crystal	symmetry	case	functional	fractional contribution of the wave-like channel to κ_ph at T = 300 K from the BTE using a machine-learning potential (MLP) [%]	relative contribution of four-phonon processes to the scattering of heat-carrying modes at 300 K, from the Boltzmann transport equation with a machine-learned potential [%]	phonon mean-free-path at a normalised accumulated thermal conductivity of 0.5 at 300 K (Peierls–Boltzmann equation, ML interatomic potential) [nm]	a-axis lattice thermal conductivity at 300 K (BTE, machine-learned potential) [W m-1 K-1]	κ_L along b at 300 K (BTE, MLIP) [W m-1 K-1]	c-axis κ_lat at 300 K from Boltzmann transport with a machine-learned force field [W m-1 K-1]	observed
magnesium antimonide	C2/m	temperature: 300	Boltzmann equation in PET-MAD, on a structure that the potential relaxed and DFT didn't	43.62	10.3	7.0	0.65	0.63	0.55	Mg3Sb2 (P-3m1): thermal conductivity 1.55 W/(m K) (single crystal, in the basal plane, steady state below 300 K), thermal conductivity 2.08 W/(m K) (295 K)